First-principles data

formula	symmetry	system	theory	remark	result	lab value
Ti2BC	-	film, in (100) orientation,, ~9 Å thick, indexed on the ordered crystal's axes, outermost Ti replaced by Hf	PBEsol	-	electron work function 3.31 eV	-
Ta2BP	R-3m	(11-20) surface, 8.3 Å film	r2SCAN+rVV10	-	surface formation energy 2.89 J/m2	-
GaInNAs	-	film, in (11-20) orientation,, ~7 Å thick, indexed on the ordered crystal's axes, outermost As replaced by Sb	PBEsol	-	electron affinity (EA) 4.24 eV	-
monoclinic Sn3Cu2Au	Cm, #8	Pb incorporated on the Sn sublattice (site 6 of 6), x_Pb = 16.7%	PBEsol	-	DOS within ~0.4 eV of EF 0.377 states/eV per atom	-
rhombohedral Al4GaP4As	R3m, #160	(11-20) surface plane, slab thickness = 3.9 Å	PET-MAD-S 1.6+D3(BJ) (machine-learned potential)	-	surface formation energy 0.88 J/m2	-
tetragonal Ga5CoTi	P4/mmm, #123	neutral interstitial Ga, relative to the pure elements, supercell of 28 atoms	PBEsol	doubtful: it includes the strain energy of another functional's geometry	formation enthalpy 1.91 eV	-
Nb2WV3C3	R3	-	r²SCAN	-	mean atomic volume 12.2 Å³ per atom	-
rhombohedral CoRh	R-3m, #166	(11-20) surface plane, slab thickness = 6.5 Å	r²SCAN	-	DOS within ~0.2 eV of EF 0.812 states/eV per atom; spin polarisation of the electronic states near the Fermi level -62.09 %; largest single-site spin moment (m_max) 2.163 μB	-
Bi2Sb4Se3Te6	C2/m	sheet, 1 layer	PET-OMat-S+D3(BJ) (machine-learned potential)	-	formation energy from the elements -0.16 eV/atom	-
2H-molybdenum ditelluride	P63/mmc, #194	-	PET-OMat-S (machine-learned potential)	doubtful: it includes the strain energy of another functional's geometry	formation energy from the elements -0.27 eV/atom	MoTe2 (P21/m): formation enthalpy -84 kJ/mol (powder, 298.15 K, quoted from O'Hare and Hope)
triclinic BiSbAs2O10	P-1, #2	neutral O monovacancy (site 2 of 5), 28-atom supercell	PBEsol	-	calculated widest DOS gap near the Fermi level EF 1.405 eV; calculated HOMO-LUMO energy gap ΔEHL 0.593 eV	-
trigonal ZrHf3S8	P-3m1, #164	neutral H at an interstitial site, relative to the pure elements, supercell of 36 atoms	PBE+D3(BJ)	-	formation enthalpy 0.76 eV	-
rhombohedral BiSbTe3	R3m, #160	2D sheet, 2-layer stack	PBE+D3(BJ)	-	average nearest-neighbor distance 3.051 Å; thickness d from the bottommost to the topmost atom 17.56 Å; mean spacing of neighbouring layers 10.10 Å	-
X1-lanthanum oxyorthosilicate	-	Sb incorporated on the Si sublattice, site fraction 1/4	PBEsol	-	a 9.299 Å; b-axis length 7.703 Å; c 6.964 Å; ⟨dNN⟩ (dopant site, 4-fold coordination) 1.971 Å; ΔV/V (per-atom volumes) 3.009 %	-
cubic AgNa3Li4S4	P-43m, #215	-	SevenNet-0 (machine-learned potential)	-	mean atomic volume 19.6 Å³ per atom	-
rhombohedral ZrHfC2	R-3m, #166	O incorporated on the C sublattice, site fraction 1/14	PBEsol	-	DOS within ~0.4 eV of EF 0.159 states/eV per atom	-
hexagonal niobium disulfide	P63/mmc, #194	2D sheet, 3-layer stack	PBE+D3(BJ)	-	average nearest-neighbor distance 2.468 Å; thickness d from the bottommost to the topmost atom 14.74 Å; mean spacing of neighbouring layers 5.798 Å	-
NbV	-	(100) film, about 8 Å thick, with Cr for the outermost V	LDA	-	total magnetic moment per atom 0.25 μB/atom	-
FeOCl-type titanium nitride bromide	-	2D sheet, 2-layer stack	PBE+D3(BJ)	-	cleavage energy 0.29 J/m2	-
tetragonal SnZrHf2Si4O16	P-4m2, #115	-	r²SCAN	-	hole effective mass mh* harmonically averaged over directions 2.304 m₀	-
MgSc2Ga2	P4/mbm	-	PBE	-	DOS within ~0.4 eV of EF 0.703 states/eV per atom	-
CdSnAsP	I212121	-	PET-OMat-S (machine-learned potential)	-	formation energy from the elements -0.11 eV/atom	-
4H hexagonal silver	-	(0001) surface plane, slab thickness = 7.1 Å	PBE+rVV10L	-	DOS within ~0.2 eV of EF 0.301 states/eV per atom	-
monoclinic Cu5In3O4	P2, #3	(1 0 0) surface plane, slab thickness = 9.0 Å	PW91	-	electron work function 3.75 eV	-